WS$_{2}$ (tungsten(IV) sulfide) in P31m / r²SCAN+rVV10 / calculated least direct gap 0.97 eV; vs experimental value: WS2 (P63/mmc): smallest direct gap 1.98 eV (300 K, A exciton transition energy, exciton binding not added)
Ba$_{3}$GeHN$_{3}$ in P$\bar{6}$m2 / HSE06 / calculated least direct gap 1.37 eV / density 5.71 g/cm³ / energy above competing phases 295 meV/atom
zircon-type lutetium orthoarsenate / HSE06 / calculated least direct gap 5.98 eV
Li₂MgSiTe₄ in I-42m / HSE06 / calculated least direct gap 2.30 eV / calculated band gap with spin-orbit coupling 2.02 eV
Cl$_{6}$Cs$_{2}$GaSb in Fm$\bar{3}$m / HSE06 / calculated least direct gap 0.84 eV
ZrI$_{2}$ (zirconium(II) iodide) in P6$_{3}$/mmc / HSE06+D3 / calculated least direct gap 1.42 eV / density 6.73 g/cm³ / energy above competing phases -78 meV/atom; vs experimental value: ZrI2 (α (β-MoTe2 type), P21/m): band gap 0.1 eV (approximate, electrical)
BaCN$_{2}$ (barium carbodiimide) in R$\bar{3}$m / r²SCAN+rVV10 / calculated least direct gap 4.10 eV
LiGaSe2 in I4/mcm / HSE06+D3 / calculated least direct gap 2.55 eV / density 4.95 g/cm³ / energy above competing phases 124 meV/atom; vs experimental value: LiGaSe2 (Pna21): band gap 3.66 eV (at 80 K, from the optical absorption edge, on a single crystal), density 4.24 g/cm³ (single crystal, calculated from X-ray cell)
γ-Si3N4 in Fd-3m / r2SCAN / calculated least direct gap 4.05 eV; vs experimental value: band gap 4.8 eV (cubic spinel, powder, soft X-ray absorption and emission spectroscopy)
Li4Cd5V8O27 in P3 / HSE06 / calculated least direct gap 2.19 eV
InAlAs2 in R3m / HSE06 / calculated least direct gap 1.26 eV
CuNTeTh in P4/nmm / HSE06 / calculated least direct gap 1.89 eV
K2S in Pnma / HSE06 / calculated least direct gap 3.44 eV
LiMgO$_{4}$V in Imma / HSE06 / calculated least direct gap 4.91 eV; vs experimental value: LiMgO4V (Cmcm): band gap 3.43 eV (powder, UV-Vis diffuse reflectance)
tetragonal lead tin tetrafluoride / HSE06 / calculated least direct gap 4.50 eV / density 6.44 g/cm³ / energy above competing phases 29 meV/atom; vs experimental value: density 6.57 g/cm³ (tetragonal, X-ray density); PbSnF4 (fluorite, Fm-3m): band gap 3.5 eV (quenched to room temperature)
Na3OCl in Pm-3m / HSE06+D3 / calculated least direct gap 3.79 eV / density 2.38 g/cm³ / energy above competing phases 19 meV/atom
BiCs$_{4}$NaSe in R3m / HSE06 / calculated least direct gap 0.95 eV / density 4.12 g/cm³
SrBr2 in Pnma / HSE06 / calculated least direct gap 5.69 eV
Al$_{2}$Li$_{2}$O$_{5}$Zn in Cc / PBEsol / calculated least direct gap 3.47 eV
Ca2Sb in I4/mmm / r2SCAN / calculated least direct gap 0.21 eV
HfI$_{2}$S$_{2}$ in C2/m / HSE06 / calculated least direct gap 2.42 eV
GeP (germanium monophosphide) in P6$_{3}$/mmc / HSE06 / calculated least direct gap 1.86 eV; vs experimental value: GeP (C2/m): band gap 0.9 eV
Ba$_{2}$S$_{2}$Te$_{2}$Zr in I4/mmm / r²SCAN+rVV10 / calculated least direct gap 0.23 eV
TlInSe$_{2}$ (thallium indium selenide) in R$\bar{3}$m / HSE06 / calculated least direct gap 1.09 eV; vs experimental value: TlInSe2 (TlSe type, I4/mcm): smallest direct gap 1.36 eV (single crystal, forbidden direct transition fit, optical absorption)